Simulation summary

HfO8V2W (space group Cmmm, no. 65), AFM stacking of FM (001) layers by DFT-LDA -> net moment 0.00 μB per atom
FeMnNi2P2 (space group Pmn21, no. 31), uniaxially strained by +2% along [100], zero transverse strain by GGA-PBE -> net moment 0.54 μB per atom
Al2CdTe4 (space group I-4, no. 82), at 4 GPa by PBE+D3(BJ) -> hole mass (harmonic mean over directions) 0.257 m_e
HfSe4Ti, sheet, +1.5% in-plane biaxial strain by GGA-PBE -> electron affinity 5.32 eV
Bi2O2Se (space group I4/mmm) by r2SCAN+D4 -> calculated smallest direct gap 1.833 eV
Mo3Te8W (space group Imm2, no. 44), ε_biax = -1% in the (010) plane by rev-vdW-DF2 -> longest distance from Te to its first shell of neighbours 2.730 Å, strain normal to the (010) plane 0.511 %
delta-NbNi3 by GGA-PBEsol -> longest distance from Ni to its first shell of neighbours 2.671 Å
GdPt3 (space group Pm-3m, no. 221) by GGA-PBE -> net moment 1.76 μB per atom
HfNbO8Zr2 (space group P-4m2, no. 115) by PET-OMat-S (machine-learned potential) -> volume 11.3 Å³ per atom
IrO8RuTa2 (space group Cmmm, no. 65) by GGA-PBE -> volume 11.5 Å³ per atom
GeO4Si (space group P21, no. 4), uniaxially strained by +1.6% along [001] by GGA-PBEsol (remark: doubtful) -> mean distance to the nearest neighbour 1.665 Å
GeMgN2 (space group R3m, no. 160) by HSE -> calculated band gap 1.44 eV [expt.: GeMgN2 (Pna21): band gap 4.28 eV (film, optical transmittance)]
Mn2PCl (space group P3m1), no spin by RPBE+U -> density of states within about 0.2 eV of the Fermi level 0.577 states/eV per atom, mean Fermi velocity 1.677 10⁵ m/s
Al5P3As2 (space group R3m) by GFN1-xTB (tight binding) -> shear modulus (Hill average) 33.64 GPa, Young's modulus (Hill average) 86.75 GPa, elastic constant C11 121.6 GPa, elastic constant C12 45.96 GPa, elastic constant C13 37.85 GPa, elastic constant C33 130.6 GPa
As2Au2In2PSb (space group Pmm2, no. 25) by TPSS -> density of states within about 0.2 eV of the Fermi level 0.400 states/eV per atom
Ag4In6K (space group P-6m2, no. 187) by LAK -> volume 26.6 Å³ per atom